r2SCAN0 run on Mn₂P₂O₇ [P2₁/c] finished: largest spin moment on one atom = 4.646 μB
HSE06 run on KCoGaF6 [P312] finished: largest spin moment on one atom = 2.771 μB
rev-vdW-DF2 run on H₄CuO₂F₂ [C2/m] finished: largest spin moment on one atom = 0.701 μB, median energy of the optical transitions = 10.86 eV [expt.: ordered moment = 0.8 μB (for Cu, neutron diffraction)]
rev-vdW-DF2 run on MnSe [P-3m1], +2% biaxial strain in the (0001) plane (remark: doubtful: it relaxed to a cell whose proportions differ from the given one's by over 8%) finished: largest spin moment on one atom = 3.754 μB, median energy of the optical transitions = 3.075 eV, energy relative to the unstrained cell = 4.119 meV/atom, mean in-plane stress, positive in tension = 1.497 GPa
PBEsol+U run on VSnO₄ [I4₁md], +−+− spin arrangement finished: largest spin moment on one atom = 0.960 μB, energy relative to the parallel start = 1.666 meV per V atom
PBE run on NbCr₂Rh₃ [Pmma] finished: largest spin moment on one atom = 2.170 μB
rSCAN run on Cu₂MnSiS₃Se [Cm], pressure: 2.5 GPa finished: largest spin moment on one atom = 4.339 μB
AM05 run on BaFeSbO6 [P312] finished: largest spin moment on one atom = 2.244 μB
BEEF-vdW run on In2VF6 [C2/m], spins alternating (110) planes finished: largest spin moment on one atom = 1.048 μB
HSE06 run on Sn₂CrTe₂F₂ [P-4m2], +3% equibiaxial strain in (001) (remark: not the ground state) finished: largest spin moment on one atom = 3.863 μB
r2SCAN run on ScFeO₃ [R-3c] finished: largest spin moment on one atom = 4.158 μB, median energy of the optical transitions = 5.806 eV [expt.: ScFeO3 (R3c): ordered moment = 3.71 μB (for Fe, 5 K, neutron powder diffraction)]
LDA+U+SOC run on AmOBr, two-dimensional crystal, biaxially strained in plane by +2.25% finished: largest spin moment on one atom = 5.696 μB, largest orbital moment on one atom, in size = 1.704 μB
PBE+U run on SrEu₉Si₆ [I4/m] finished: largest spin moment on one atom = 6.750 μB
PBEsol+SOC run on Mg₄NiO₅ [C2/m], uud state finished: largest spin moment on one atom = 1.520 μB, largest orbital moment on one atom, in size = 0.131 μB, energy relative to the parallel start = 8.090 meV per Ni atom
r2SCAN run on IrIn₂BiO₈ [Cmmm], +0.8% equibiaxial strain in (001) finished: largest spin moment on one atom = 1.139 μB, energy relative to the unstrained cell = 1.155 meV/atom, mean in-plane stress, positive in tension = 2.136 GPa
optPBE-vdW run on Rh2MnIn [P4/mmm], spins up-up-down finished: largest spin moment on one atom = 3.690 μB, energy relative to the parallel start = 22.66 meV per Mn atom